First-principles data

Calculations on orthorhombic LaGeBi (Cmcm) with the Boltzmann equation for a metal (on r2SCAN's electron-phonon coupling, with PBEsol's spin-orbit correction) yield a r2SCAN electron mean free path at 300 K, including any spin-orbit correction of 8.0 nm, a phonon contribution to the electrical resistivity at 300 K at the r2SCAN level, with any spin-orbit coupling (SOC) correction included of 34.23 micro-ohm cm, a r2SCAN square-wire resistivity ρ (w = 8 nm, T = 300 K, any SOC correction included) of 45.1 micro-ohm cm, an electron Drude lifetime τD at T = 300 K from r2SCAN, with spin–orbit correction if any of 10.9 fs, a maximum-to-minimum directional resistivity ratio of 6.75 and a lowest principal resistivity ρ_min at 300 K (phonon scattering only) of 22.09 micro-ohm cm.

Calculations on monoclinic Sr2Al2Si3 (C2/m) with phonons alone in r2SCAN, at 300 K yield a r2SCAN electron mean free path at 300 K, including any spin-orbit correction of 4.8 nm and a phonon-limited electrical resistivity at 300 K of 92.77 micro-ohm cm.

With phonons alone in r2SCAN, at 300 K, we obtain for CaNiIn3 (Pnma) a r2SCAN electron mean free path at 300 K, including any spin-orbit correction of 10.6 nm and a phonon-limited electrical resistivity at 300 K of 24.36 micro-ohm cm.

With phonons alone in r2SCAN, at 300 K, we obtain for trigonal ZrPd2P2 (P-3m1) a r2SCAN electron mean free path at 300 K, including any spin-orbit correction of 4.1 nm and a phonon-limited electrical resistivity at 300 K of 23.44 micro-ohm cm.

With phonons alone in r2SCAN, at 300 K, we obtain for antiperovskite Sc3AlN a r2SCAN electron mean free path at 300 K, including any spin-orbit correction of 8.8 nm and a phonon-limited electrical resistivity at 300 K of 22.53 micro-ohm cm. As measured, Sc3AlN (Pm-3m) has a resistivity of 41.2 μΩ cm (single crystal, film, 295 K).

Calculations on trigonal Sc3PtZn2 (P-3m1) with the Boltzmann equation for a metal (on r2SCAN's electron-phonon coupling, with PBEsol's spin-orbit correction) yield a r2SCAN electron mean free path at 300 K, including any spin-orbit correction of 3.1 nm, a phonon-limited electrical resistivity at 300 K of 50.16 micro-ohm cm, a r2SCAN square-wire resistivity ρ (w = 8 nm, T = 300 K, any SOC correction included) of 61.8 micro-ohm cm, an electron Drude lifetime τD at T = 300 K from r2SCAN, with spin–orbit correction if any of 6.6 fs, a ρ_max/ρ_min over directions (r2SCAN, SOC-corrected where applicable) of 1.39 and a phonon-limited resistivity at 300 K along the most conductive direction (r2SCAN, with any spin-orbit correction) of 45.46 micro-ohm cm.

Calculations on hexagonal Co2Al5 (P63/mmc) with phonons alone in r2SCAN, at 300 K yield a r2SCAN electron mean free path at 300 K, including any spin-orbit correction of 24.3 nm and a phonon-limited electrical resistivity at 300 K of 20.03 micro-ohm cm.

Calculations on orthorhombic Zr3BN (Cmcm) with phonons alone in r2SCAN, at 300 K yield a r2SCAN electron mean free path at 300 K, including any spin-orbit correction of 3.3 nm and a phonon-limited electrical resistivity at 300 K of 59.66 micro-ohm cm.